Computed values

formula & symmetry & case & functional & volume [Å³ per atom] & expt. \\
\hline
Al4 Cu1 Ti1 & Amm2 & -0.5% biaxial strain in the (001) plane & EAM (force field) & 16.1 & - \\
ThO2 (thorium dioxide) & P4_2/mnm & - & PBEsol & 16.9 & ThO2 (Fm-3m): volume 14.57 Å³/atom (diffraction) \\
Al3 As2 P1 & Cmc2_1 & +3% uniaxial strain along [010] & PBEsol & 22.3 & - \\
In3GaTe4 & I422 & -1.6% uniaxial strain along [001] & PBEsol & 29.2 & - \\